Computed values

Task: estimate the hybrid DFT (HSE06) result for Ag4TeO5 (I4/m) (remark: doubtful: it includes the strain energy of another functional's geometry).
Answer: ΔHf -0.4 eV per atom

Task: estimate the WC result for Sr2AgPdNi7Au (P-6m2) (remark: doubtful: it includes the strain energy of another functional's geometry).
Answer: ΔHf 0.0 eV per atom

Task: estimate the LAK result for LaIrZn (P-62m) (remark: doubtful: it includes the strain energy of another functional's geometry).
Answer: ΔHf -0.7 eV per atom

Q: What does hybrid DFT (HSE06) give for KTaN2 (I-42d)?
A: The ΔHf is -1.0 eV per atom.

Task: estimate the DFT (r2SCAN) result for ordered In0.25Ga0.75Se (Pm-3m).
Answer: ΔHf -0.4 eV per atom

Task: estimate the DFT-LDA result for lead(II) oxide (P212121) (remark: doubtful: it includes the strain energy of another functional's geometry).
Answer: ΔHf -1.3 eV per atom
Measurements on PbO (litharge, P4/nmm) find a formation enthalpy of -219 kJ/mol (298 K).

Task: estimate the DFT (PBEsol) result for Cs2RuF2I2Br2 (Fmmm).
Answer: ΔHf -1.4 eV per atom

Task: estimate the DFT (PBEsol) result for Mn2PdNi9 (P4/mmm).
Answer: ΔHf 0.0 eV per atom

Q: What does hybrid DFT (HSE06) give for Mn3P (Cmcm) (remark: not the ground state; doubtful: it includes the strain energy of another functional's geometry)?
A: The ΔHf is 0.1 eV per atom.

Task: estimate the hybrid DFT (HSE06) result for RbAgS3 (C2/c).
Answer: ΔHf -0.5 eV per atom

Q: What does PET-OMat-S+D3(BJ) (machine-learned potential) give for HfSSe (Cm)?
A: The ΔHf is -1.5 eV per atom.

Q: What does hybrid DFT (HSE06) give for CoPd3Se6 (R-3)?
A: The ΔHf is -0.3 eV per atom.

Task: estimate the r²SCAN+rVV10 result for ScW5 (C2/m).
Answer: ΔHf 0.1 eV per atom

Q: What does hybrid DFT (HSE06) give for LaNi2Al5 (Immm) (remark: doubtful: it includes the strain energy of another functional's geometry)?
A: The ΔHf is -0.7 eV per atom.

Task: estimate the DFT (PBEsol) result for Sr6Cu5AgZn6 (P-6).
Answer: ΔHf -0.1 eV per atom

Task: estimate the r²SCAN+D3(BJ)-ATM result for Na2LaSbS4 (P2/m).
Answer: ΔHf -1.5 eV per atom

Q: What does hybrid DFT (HSE06) give for Mn2AuN (R-3m) (remark: doubtful: it includes the strain energy of another functional's geometry)?
A: The ΔHf is 0.1 eV per atom.

Q: What does DFT (r2SCAN) give for Au2SnBi2 (P21/m) (remark: doubtful: it includes the strain energy of another functional's geometry)?
A: The ΔHf is 0.0 eV per atom.

Q: What does BEEF-vdW give for MgYPd (Pnma) (remark: doubtful: it includes the strain energy of another functional's geometry)?
A: The ΔHf is -0.7 eV per atom.

Q: What does r²SCAN+rVV10 give for Co3Ni2Cu3 (R3m) (remark: doubtful: it includes the strain energy of another functional's geometry)?
A: The ΔHf is 0.1 eV per atom.

Task: estimate the TM result for Ru2IrSi3 (P4/mmm) (remark: doubtful: it includes the strain energy of another functional's geometry).
Answer: ΔHf -0.7 eV per atom

Task: estimate the PET-OMat-S (machine-learned potential) result for Nb3VAs4Te4 (C2).
Answer: ΔHf -0.4 eV per atom

Q: What does DFT (r2SCAN) give for yttrium tantalate (I41/amd)?
A: The ΔHf is -3.5 eV per atom.
As measured, YTaO4 (M' monoclinic, P2/c) has a formation enthalpy of -2067 kJ/mol, or -3.571 eV/atom (powder, 298 K, oxide melt solution calorimetry with literature oxide enthalpies).

Q: What does DFT-LDA give for gallium antimonide (R-3m) (remark: doubtful: it includes the strain energy of another functional's geometry)?
A: The ΔHf is 0.0 eV per atom.
In the lab, GaSb (F-43m) shows a formation enthalpy of -41.8 kJ/mol (298 K).